{"formula": "TlInClBr", "sg": "P4mm", "xc": "HSE06@PBE", "theoretical Eg [eV]": 1.83}
{"formula": "Zn2Cd2S3Se", "sg": "P3m1", "case": "biaxial ε∥ = +0.5%, (0001) plane", "xc": "DFT (PBEsol)", "remark": "without LO-TO splitting", "top zone-centre optical mode [cm⁻¹]": 331}
{"formula": "MnCdSe2", "sg": "Cm", "xc": "PBEsol0", "highest spin moment of any atom [μB]": 4.428}
{"formula": "VMnO4", "sg": "P21/c", "xc": "DFT (PBE)", "magnetic moment per atom [Bohr magnetons per atom]": 0.67}
{"formula": "SrKCO3F", "sg": "P-6m2", "case": "biaxial ε∥ = +2%, (0001) plane", "xc": "DFT (PBE)", "theoretical Eg [eV]": 3.99, "experiment": "unstrained SrKCO3F (P-6m2): optical gap = 6.36 eV (single crystal, UV transmission cut-off wavelength)"}
{"formula": "CaMg2Cl6", "sg": "C2/m", "xc": "PBE+D3(BJ)", "K0 [GPa]": 21}
{"formula": "Sn4Mn6LuGe2", "sg": "P6/mmm", "xc": "DFT (PBE)", "mass density [g/cc]": 8.780, "average nearest-neighbor distance [angstrom]": 2.639, "lattice parameter a [angstrom]": 5.327, "lattice constant c [angstrom]": 8.655, "avg. NN distance at the Lu site (20 neighbors) [angstrom]": 3.215}
{"formula": "SnGe", "sg": "P63mc", "xc": "DFT (PBEsol)", "mass density [g/cc]": 5.577, "average nearest-neighbor distance [angstrom]": 2.641, "lattice parameter a [angstrom]": 4.308, "lattice constant c [angstrom]": 7.089, "avg. NN distance at the Sn site (4 neighbors) [angstrom]": 2.645}
{"formula": "HgSnSeTe", "sg": "Pmm2", "case": "uniaxial [010] strain of +1.5%", "xc": "PBE+D3(BJ)", "mean atomic volume [Å^3/atom]": 27.7}
{"formula": "VS2", "sg": "P-3m1", "xc": "DFT-LDA", "remark": "without LO-TO splitting", "top zone-centre optical mode [cm⁻¹]": 451, "experiment": "highest zone-centre phonon = 390 cm⁻¹ (powder, 5 K, far-infrared absorption in a CsI pellet)"}
{"formula": "Na2CoF4", "sg": "P21/c", "xc": "DFT (r2SCAN)", "highest spin moment of any atom [μB]": 2.730}
{"formula": "Mo2HfN3", "sg": "P-3m1", "xc": "SevenNet-l3i5 (machine-learned potential)", "Hill shear modulus [GPa]": 97.12, "modulus of elasticity (Hill average) [GPa]": 266.0, "C11 [GPa]": 420.4, "C12 [GPa]": 254.1, "C13 [GPa]": 281.9, "C33 [GPa]": 659.3}
{"formula": "Al2InSb3", "sg": "P3m1", "case": "+1.5% strain along [1-100], no Poisson relaxation", "xc": "PET-OMAD-S (machine-learned potential)", "remark": "without LO-TO splitting", "top zone-centre optical mode [cm⁻¹]": 311}
{"formula": "ZnMg2O3", "sg": "P-3m1", "case": "-3.6% strain along [0001], no Poisson relaxation", "xc": "DFT (r2SCAN)", "remark": "without LO-TO splitting", "top zone-centre optical mode [cm⁻¹]": 657}
{"formula": "CoCa2O2Cl2", "sg": "I4/mmm", "xc": "DFT (PBEsol)", "spin polarization near EF [%]": -78.40, "highest spin moment of any atom [μB]": 1.892}
{"formula": "Sc3InN4", "sg": "P-6m2", "case": "+2.25% shear deformation between [11-20] and [0001]", "xc": "DFT (PBE)", "theoretical minimum direct band gap [eV]": 1.170}
{"formula": "GeSi9C4", "sg": "Cm", "case": "+1.5% biaxial strain in the (100) plane, other dimensions held", "xc": "GFN1-xTB (tight binding)", "DOS within ~0.4 eV of EF [states/eV per atom]": 0.082, "energy relative to the unstrained structure [meV per atom]": 6.506, "mean in-plane stress (negative in compression) [GPa]": 4.420}
{"formula": "Ta2O5", "sg": "Pbam", "case": "+2.4% shear deformation between [100] and [010]", "xc": "DFT (PBE)", "remark": "doubtful", "direction-averaged hole mass mh (harmonic mean) [m₀]": 5.659}
{"formula": "HfSnO4", "sg": "Cmmm", "xc": "DFT (PBEsol)", "remark": "without LO-TO splitting", "top zone-centre optical mode [cm⁻¹]": 762}
{"formula": "SnGe6Pb", "sg": "P3m1", "case": "+2.25% biaxial strain in the (0001) plane, other dimensions held", "xc": "DFT-LDA", "average nearest-neighbor distance [angstrom]": 2.538, "smallest first-neighbour distance of tin [angstrom]": 2.613, "longest Sn bond length in the first coordination shell [angstrom]": 2.668}
{"formula": "CuNb", "sg": "R-3m", "xc": "LDA+SOC", "theoretical Eg [eV]": 0.00}
{"formula": "Al4CuNi3", "sg": "R-3m", "case": "biaxial ε∥ = +2%, (0001) plane", "xc": "EAM (force field)", "mean atomic volume [Å^3/atom]": 13.9}
{"formula": "AlGaInAs3", "sg": "P3m1", "xc": "GFN1-xTB (tight binding)", "mean atomic volume [Å^3/atom]": 23.9}
{"formula": "AlCuNiCo", "sg": "P4mm", "xc": "SCAN", "theoretical Eg [eV]": 0.00}